[DFT (PBEsol)] LaRu2AlO6 (lanthanum ruthenium aluminum oxide) (#31), Ba incorporated on the La sublattice (Ba_La), 1 in every 4 substituted: lattice constant a = 7.537 Å, lattice constant b = 5.559 Å, lattice constant c = 5.190 Å, mean distance from the doped site to its 8 nearest neighbours = 2.623 Å, change in volume per atom = 0.925 %
[rev-vdW-DF2] Zr2Pt2S3Se5 (#6): density of states within about 0.4 eV of the Fermi level = 0.147 states/eV per atom
[r2SCAN meta-GGA] CoNi2AgAl4 (P4/mmm), neutral Co vacancy, 32-atom cell, from the pure elements: formation energy = 0.92 eV
[PBEsol+D3(BJ)] Cs2CdGeS3O (P1) (remark: doubtful: it includes the strain energy of another functional's geometry): formation energy = -1.19 eV per atom
[HSE12s] Zr-Sc-Co-Al compound Zr3ScCo8Al4 (#221) (remark: doubtful: the reference from which the result counts may be unsound): energy of mixing from ZrCo2Al and ScCo2Al in the Pm-3m structure = -145.9 meV/atom
[DFT-LDA] MgZn3Se4 (P-43m), Sb substituting for Se, 1 in 16: theoretical widest gap near the Fermi level = 0.820 eV, theoretical gap between filled and empty levels = 0.000 eV
[SCAN+rVV10] Ca3IrIn3Ge2 (calcium iridium indium germanide) (#189) (remark: doubtful: it includes the strain energy of another functional's geometry): formation energy = -0.64 eV per atom
[DFT-LDA] SrCO3 (Ama2), (110) surface, 8.0 Å film (remark: doubtful: it includes the strain energy of another functional's geometry): surface energy = 0.59 J/m²
[WC] rubidium manganese bromide (#194) (remark: not the ground state): volume = 30.2 Å³ per atom [experiment: volume 31.43 Å³/atom (diffraction)]
[HISS] LaRh2P2 (lanthanum rhodium phosphide) (#129), (100)-oriented surface, 8.3-Å-thick slab (remark: doubtful): work function = 4.03 eV
[r2SCAN+SOC] Ta-Nb-Pd compound Ta2Nb5Pd (#139), neutral Nb antisite on the Pd site (Nb_Pd), 32-atom host supercell: density of states within about 0.4 eV of the Fermi level = 1.050 states/eV per atom
[r2SCAN meta-GGA] CuInGeO4 (Cc), Ga substituting for Ge, 1 in 4: substitution energy = -0.48 eV